* Al4Si2SeS in Aem2: DFT-HSE06 energy relative to the I-4 order 33.39 meV/atom
* SiO2 in P1, +1% uniaxial strain along [100]: PET-OMat-S+D3(BJ) (machine-learned potential) volume 17.3 Å³/atom [measured: unstrained SiO2 (P1): volume 14.74 Å³/atom (diffraction)]
* GaInCr2O8 in P-3m1: MS-PBEl formation energy -1.47 eV/atom
* BaLa2MgS5 in I4/mcm: DFT-HSE06 computed smallest direct gap 2.305 eV
* ordered CdSe0.75Te0.25 in Cm, biaxially strained by +1.2% in the (100) plane: DFT-r2SCAN lattice constant a 16.23 Å, lattice constant b 4.474 Å, lattice constant c 7.727 Å, density 5.478 g/cm³, mean distance to the nearest neighbour 2.692 Å, shortest distance from Se to its first shell of neighbours 2.665 Å
* AgInSn in R3m: RPA@r2SCAN formation energy 0.11 eV/atom
* monoclinic tetrathiafulvalene (C6H4S4), pressure: 1 GPa: HSE06+D3(BJ) (remark: doubtful) electron effective mass 1.20 m_e
* WSeTe in P-1, P-1 ordering: DFT (LDA) computed band gap 0.00 eV
* Y3Tl in Pm-3m, biaxially strained by -0.75% in the (111) plane: DFT-r2SCAN volume 28.4 Å³/atom
* Co2Ni2GeSi in P4mm: MACE-MPA-0 (machine-learned potential) lowest optical phonon at the zone centre (negative if imaginary) 111.2 cm⁻¹
* HfGe2 in Cmcm, +1.5% uniaxial strain along [100]: DFT-r2SCAN lattice constant a 3.838 Å, lattice constant b 14.95 Å, lattice constant c 3.728 Å, density 10.05 g/cm³, mean distance to the nearest neighbour 2.673 Å, shortest distance from Hf to its first shell of neighbours 2.764 Å [measured: HfGe2 (Cmcm): a = 3.815, b = 15.004, c = 3.78 Å (diffraction, on the paper's own axes)]
* CrRh2Se4 in C2/m, ↑↑↓: DFT-r2SCAN largest spin moment on one atom 2.930 μB